Simulation summary

Compound & Space group & System & Functional & Remark & Result & measured \\
\hline
ScGaN$_{2}$ & R$\bar{3}$m & $\mathrm{V_{Ga}}^{×}$, +1% equibiaxial strain in (0001) ∥ cubic {111}, supercell size: 28 atoms, pure elemental reservoirs & LDA & doubtful: it includes the strain energy of another functional's geometry & defect formation energy 5.8 eV & - \\
trigonal magnesium bismuthide (11$\bar{2}$0) surface & - & thickness t = 9.3 Å & PBE & - & specific surface energy 0.5 J/m² & - \\
VWTa$_{2}$Ge$_{2}$Si$_{6}$ & I4mm & - & revTPSS & doubtful: it includes the strain energy of another functional's geometry & WTaGeSi$_{3}$–VTaGeSi$_{3}$ mixing energy (P4mm endmembers as reference) -6.311 meV/atom & - \\
yttrium tantalate (YTaO$_{4}$) & P2$_{1}$ & - & r2SCAN & doubtful: it includes the strain energy of another functional's geometry & formation enthalpy -3.5 eV atom⁻¹ & YTaO4 (M' monoclinic, P2/c): formation enthalpy = -2067 kJ/mol (powder, 298 K, oxide melt solution calorimetry with literature oxide enthalpies) \\
BaSrPt$_{2}$Sb$_{6}$ & C2 & $\mathrm{V_{Pt}}^{×}$ (site 2 of 2), 30-atom cell, μ$_{i}$ = μ$_{i}$(pure element) & PET-OMAD-S (machine-learned potential) & - & defect formation energy 0.9 eV & - \\
ZnInAlO$_{4}$ & Imma & - & r2SCAN & - & average volume per atom 11 A^3/atom & - \\
HfSn$_{2}$S$_{5}$Se & - & $\mathrm{P_{S}}$ (site 3 of 5) in a sheet, x_P = 6.67% & PBE & - & work function φ 6.2 eV & - \\
NiAs-type SnCu (10$\bar{1}$0) surface & - & thickness t = 7.1 Å & r2SCAN & - & electronic density of states near the Fermi level (within about 0.2 eV) 0.494 states/eV per atom & - \\
Na2ZnSnO4 & C2/m & (010) surface, 4.7 Å film & PBEsol & - & average nearest-neighbor distance 2.039 Å; height difference between the highest and lowest nuclei in the film 3.592 Å; minimum distance between any two atoms 1.892 Å & - \\
alpha-alumina (0001) surface & R$\bar{3}$c & thickness t = 4.3 Å & HSE06@PBE & - & electron affinity (EA) 1.8 eV & Al2O3 (phase not stated): electron affinity = 1.35 eV \\
Cs$_{6}$Cl$_{5}$Br & Cmmm & $\mathrm{Se_{Cl}}$ (site 2 of 3), x_Se = 20% & PBEsol & doubtful: the moment doesn't fit the electron count, so bands are partly filled on this k-mesh & theoretical largest energy gap near the Fermi level 3.222 eV; theoretical highest occupied to lowest unoccupied eigenvalue gap 0.000 eV & - \\
Mo$_{4}$S$_{3}$Te$_{5}$ & Pm & - & PBE+D3(BJ) & - & average volume per atom 22 A^3/atom & - \\
SnPtS$_{2}$Se$_{2}$ & P3m1 & $\mathrm{V_{Se}}^{×}$ (next to 3 Sn), 24-atom supercell & vdW-DF-cx & - & theoretical largest energy gap near the Fermi level 0.747 eV; theoretical highest occupied to lowest unoccupied eigenvalue gap 0.747 eV & - \\
GeSiS$_{4}$ & I$\bar{4}$ & $\mathrm{Si_{S}}^{×}$, 30-atom cell, μ$_{i}$ = μ$_{i}$(pure element) & PBE & - & defect formation energy 2.7 eV & - \\
boron nitride (BN) & P$\bar{6}$m2 & two-dimensional crystal, N = 2 layers & LDA & - & cleaving energy 0.2 J/m² & - \\
AlGaN$_{2}$ (100) surface & P$\bar{4}$m2 & thickness t = 4.7 Å & r2SCAN+D3(BJ) & - & specific surface energy 2.6 J/m² & - \\